First-principles data

At the r²SCAN level, Sr-åkermanite (strontium magnesium disilicate) shows a V/N of 13.8 Å^3/atom. In the lab, Sr2MgSi2O7 (P-421m) shows a volume of 13.81 Å³/atom (293 K, diffraction).
At the r²SCAN+rVV10 level, rhombohedral Mg8Hg24Te32Br (R3m, no. 160) (spin-paired calculation) shows a V/N of 34.3 Å^3/atom.
According to r²SCAN, rhombohedral calcium arsenide (R-3c, no. 167) has a V/N of 31.1 Å^3/atom.
According to r²SCAN, rhombohedral ZrTiN2 (R-3m, no. 166) has a V/N of 10.8 Å^3/atom.
At the r²SCAN level, orthorhombic Nb5Al (Cmmm, no. 65) shows a V/N of 17.6 Å^3/atom.
At the r²SCAN level, cubic Pt8Ga7Sn8Te (F-43m, no. 216) shows a V/N of 20.5 Å^3/atom.
At the r²SCAN level, tetragonal SrCaS2 (P4/mmm, no. 123) shows a V/N of 25.5 Å^3/atom.
According to r²SCAN, monoclinic CaY2BeO5 (P21/c, no. 14) has a V/N of 11.3 Å^3/atom.
At the r²SCAN level, tetragonal LaRhPdGe2 (I-4m2, no. 119) shows a V/N of 19.1 Å^3/atom.
At the r²SCAN level, triclinic La3NbSi6O18 (P1, no. 1) shows a V/N of 13.9 Å^3/atom.
According to r²SCAN, orthorhombic Li2SrMg10 (Fmmm, no. 69) has a V/N of 24.3 Å^3/atom.
At the r²SCAN+rVV10 level, monoclinic FeVTe3 (P21/m, no. 11) shows a V/N of 25.9 Å^3/atom.